* Sn4Ge2Si3C3 [P1]: DFT (r2SCAN) mean distance from Sn to its nearest neighbour 2.270 Å
* yttrium cobalt silicide YCo2Si2 [I4/mmm]: DFT (r2SCAN) volume 14.4 Å³/atom
* CsCaSbCl6 [P312]: hybrid DFT (HSE06) calculated band gap 4.43 eV
* YRhIn2 [Cmcm], -0.8% biaxial strain in the (100) plane: DFT (r2SCAN) lowest optical phonon at the zone centre (negative if imaginary) 80.38 cm⁻¹
* Ca2Pd2CoNiP4 [C222]: DFT (r2SCAN) volume 15.4 Å³/atom
* AlPO4 [P21], (001) in-plane biaxial strain of -1.2%: DFT (r2SCAN) volume 15.0 Å³/atom; vs observed: unstrained AlPO4 (P3121): volume 12.89 Å³/atom (diffraction)
* ε-Cu3Sn [Pmmn]: SevenNet-l3i5 (machine-learned potential) lowest optical phonon at the zone centre (negative if imaginary) 77.19 cm⁻¹
* BaPdInAl [R3m]: rev-vdW-DF2 density of states within about 0.2 eV of the Fermi level 0.876 states/eV per atom, mean Fermi velocity 3.794 10⁵ m/s
* hafnium zirconium carbide HfZr3C4 [Pm-3m], in the HfNb3C4 lattice: DFT (LDA) density of states within about 0.2 eV of the Fermi level 0.134 states/eV per atom
* LN-type ZnSnO3: hybrid DFT (HSE06) calculated band gap 3.20 eV; vs observed: band gap 3.4 eV
* YAg2Al [Fm-3m]: BEEF-vdW density of states within about 0.2 eV of the Fermi level 0.381 states/eV per atom, mean Fermi velocity 6.530 10⁵ m/s, Drude plasma energy (mean over directions) 4.677 eV, resistivity times mean free path, ρλ (mean over directions) 15.67 10⁻¹⁶ Ω m²
* hafnium zirconium selenide HfZrSe4 [C2/m]: rVV10 lowest optical phonon at the zone centre (negative if imaginary) 53.75 cm⁻¹